| Formula | Symmetry | Case | Method | Remark | Result | measured |
|---|---|---|---|---|---|---|
| U3Rh2PtZn3 intermetallic | #189 | - | DFT-r2SCAN | the magnetic order is undecided | site magnetic moment (max.) 2.09 Bohr magnetons; magnetisation μ0M 0.00 T; absolute value of the spin polarization at EF 0.0 %; energy advantage of parallel spin alignment over the best alternative arrangement -3 meV per magnetic atom | - |
| iron dichloride (FeCl2) | #36 | - | r2SCAN+U+rVV10 | - | formation enthalpy -1.22 eV atom⁻¹ | FeCl2 (R-3m): formation enthalpy = -341.8 kJ/mol (298 K, review of thermochemical data) |
| CuGe4P3 | #38 | - | DFT-PBE | - | density ρ 4.48 g/cm^3; decomposition energy ΔEd (compound minus competing phases) -9 meV per atom; cohesive energy of the solid 3.69 eV atom⁻¹; DOS at the Fermi level 0.057 per eV per atom | - |
| RbPt4P | C2/m | no spin | DFT-r2SCAN | - | formation enthalpy -0.33 eV atom⁻¹ | - |